Computed values

Sn₂BO₃Br (space group #150), constrained to the Pb₂BO₃Br lattice; HSE06; bulk modulus: 25 GPa
ordered GaTe₀.₅S₀.₅ (space group #187), P3m1 chemical order, 0% hetero-pairs; rev-vdW-DF2 (remark: doubtful: a label or description may not fit the structure that was computed); energy relative to the P63mc order: 0.047 meV/atom
SnSi3O8 (space group C2), +3% biaxial strain in the (001) plane; MACE-MPA-0+D3(BJ) (machine-learned potential); mean in-plane stress, positive in tension: 0.931 GPa
PtZr₂SiGe (space group #87); N12; density of states within about 0.4 eV of the Fermi level: 0.443 states/eV per atom
t-Se, [11-20]–[0001] shear strain: +1.5%; PBEsol; mean electron mass: 0.29 m_e
Cr2FeCo9N3 (space group P-3m1); PBEsol; calculated band gap: 0.0 eV
ordered Si₀.₂Ge₀.₈ (space group #166), P = 1.5 GPa; HLE17; calculated smallest direct gap: 0.342 eV; vs experimental value: Si0.2Ge0.8 (hexagonal (lonsdaleite, 2H) random alloy, P63/mmc): band gap 0.57 eV (nanostructure, 4 K, photoluminescence)
ordered W₀.₅Mo₀.₅O₃, 2D slab, biaxial strain ε_∥ = +1.6%; r²SCAN; calculated band gap: 1.8 eV
ZrRuFePb (space group F-43m); r²SCAN; density of states within about 0.2 eV of the Fermi level: 0.203 states/eV per atom; mean Fermi velocity: 1.698 10⁵ m/s; shear modulus (Hill average): 91.17 GPa; Young's modulus (Hill average): 234.3 GPa; elastic constant C11: 299.2 GPa; elastic constant C12: 122.5 GPa
Cu₂Co₅ (space group #71); EAM (force field); bulk modulus: 163 GPa
Ti₃Te₄ (space group #12), P = 3 GPa; r²SCAN; lattice constant a: 14.22 Å; lattice constant b: 3.779 Å; lattice constant c: 6.979 Å; density: 6.666 g/cm³; mean distance to the nearest neighbour: 2.733 Å; shortest distance from Ti to its first shell of neighbours: 2.698 Å
SnVTa₂Se₈ (space group #156), ε_[11-20] = -3%, uniaxial; r2SCAN+rVV10; net moment: 0.1 μB/atom